Calculated properties

Compound; Space group; Case; Method; Theoretical band-gap energy [eV]; experimental value
CdV2O6; Amm2; lattice parameters set to ZnV2O6 values; HSE06; 3.41; -
TiCoGeSi; Pmn2_1; -; LDA; 0.00; -
C6Al2Cl10N2S4; P-1; P = 6 GPa; HSE06+D3; 1.57; -
NaLa2TaO6; P21/c; +2.4% biaxial strain in the (100) plane; revM06; 7.61; -
PbMgS2; Pmmn; -; HSE06; 1.88; -
Mg2Si; Fm-3m; -; HSE06@PBE; 0.60; band gap = 0.77 eV (cubic)
ordered Ga0.2Al0.8P0.2As0.8; Imm2; lattice parameters set to InAl4PAs4 values; SCAN; 1.67; -
Y2O3; Pbca; lattice parameters set to In2O3 values; r²SCAN+rVV10; 5.29; unstrained Y2O3 (Ia-3): band gap = 5.6 eV (approximate value)
Sc3SnO; Pm-3m; -; SCAN; 0.00; -
ScPt6Ag; P4/mmm; -; r²SCAN+SOC; 0.00; -
BiAlPAs; Pmm2; -; HSE06; 0.00; -
Cs3NbO4; I-42m; -; mBJ; 5.83; -
ordered YSc0.5In0.5N2; Cmmm; -; TPSS; 0.86; -
Hf3Ge2; P4/mbm; P = 5 GPa; HSE06; 0.00; Hf3Ge2 (P4/mbm) at ambient pressure: band gap = 0 eV (metallic, no gap)
ZrPdGa; P6_3/mmc; -; HSE06; 0.00; -
ordered VSnS1.5Se2.5; P3m1; non-spin-polarized; r²SCAN+D3(BJ); 0.00; -